We ran r²SCAN+D3(BJ) on tetragonal lead monoxide and found that its volume per atom is 20 Å³/atom. In the lab, it shows a volume of 19.64 Å³/atom (diffraction).

When trigonal GeNiPdPt₂Si (space group No. 156) (4:4 superlattice) is calculated with MACE-MPA-0 (machine-learned potential), the volume per atom is 15 Å³/atom.

When La2AuZnGe2 (space group P-6m2) is calculated with SOGGA11, the volume per atom is 24 Å³/atom.

When orthorhombic ordered Ta₀.₅Nb₀.₅N (space group No. 51) (1:1 superlattice) is calculated with GGA-PBEsol, the volume per atom is 10 Å³/atom.